First-principles data

AgB2 (P6/mmm) by PBEsol → net moment 0.0 μB/atom
V2IrB2 (P4/mbm) by PBEsol → volume 10 Å³/atom
La3Th (#47) by r2SCAN → density 7.60 g/cm³, energy above competing phases 17 meV/atom, cohesive energy 4.42 eV/atom, states at Fermi level 1.13 per eV per atom
hexagonal K3Bi (#194) by r2SCAN with spin-orbit coupling → band gap by r2SCAN with spin-orbit coupling 0.10 eV, topological band gap by r2SCAN 0.00 eV
Cs2(NH2)F (#8) by r2SCAN → volume 21 Å³/atom
LaNi5H4 (#156) by r2SCAN → energy of formation -0.2 eV/atom
Li2PtH2 (#139) by r2SCAN → resistivity at 300 K of a square wire 8 nm wide in r2SCAN 15.7 μΩ cm
Ti2ReC3 (#194) by r2SCAN → density 8.81 g/cm³, cohesive energy 7.20 eV/atom, states at Fermi level 0.354 per eV per atom
TlHg5Cl11 (#12) by HSE06 → computed least direct gap 4.27 eV
I-Cu2WS4 by r2SCAN+D4 → mean electron mass 1.48 m_e
SbAs (#225) by r2SCAN+rVV10 → volume 24 Å³/atom; vs experiment: SbAs (R-3m): volume 25.35 Å³/atom (diffraction)
CdGaPS (#160) by r2SCAN → volume 23 Å³/atom
NaSbSe2 (#166) by r2SCAN → electronic permittivity 10.63, lowest optical vibration 48 cm⁻¹, highest vibration at Γ, with the longitudinal shift 207 cm⁻¹, largest principal refractive index 3.59, mean Born charge of Sb 5.07 e
Cs4Cu3Cd5Sb15 (#146) by r2SCAN+rVV10 → net moment 0.0 μB/atom
melilite-type Y2Be2SiO7 by G0W0 from r2SCAN (with r2SCAN's spin-orbit coupling added) → computed least direct gap by G0W0 with spin-orbit coupling 8.03 eV, computed excess of the least direct gap over the band gap by G0W0 with spin-orbit coupling 0.02 eV
RbAuH2 (P63/mmc) by an optimally tuned hybrid (PBE-based) → tuned share of exact exchange at short range 50.9 %, spread of the Wannier function that it's tuned on 2.80 Å²
alpha-SnS (Pnma) by r2SCAN+rVV10 → hole mass in the heaviest direction 3.65 mₑ, holes' distance to the next band at their edge 0.21 eV, electrons' least distance to the next band, among the states near their edge 0.72 eV, holes' least distance to the next band, among the states near their edge 0.00 eV, mean hole mass within the layers 0.33 mₑ; vs experiment: hole mass 0.95 m_e (orthorhombic, density-of-states)
Cs2TiGe3O9 (#155) by an optimally tuned hybrid (PBE-based) → tuned share of exact exchange at short range 26.5 %, spread of the Wannier function that it's tuned on 1.00 Å²
Li2PdBe (#216) by r2SCAN → net moment 0.0 μB/atom
YPd2Ga (#62) by r2SCAN → volume 18 Å³/atom
CeHfO4 (#4) by r2SCAN → static permittivity 32
Cu2ZnGa (#62) by a learned potential, Reuss's bound at 300 K, on a structure that the potential relaxed and DFT didn't → Reuss bulk modulus at 300 K by a learned potential 107.7 GPa
La2MgTiO6 (P21/m) by PBEsol, of the electrons alone, at long wavelengths → refractive index 2.312, birefringence 0.048
RaAg2 (#191) by linear response in PBEsol → electron-phonon coupling λ 0.21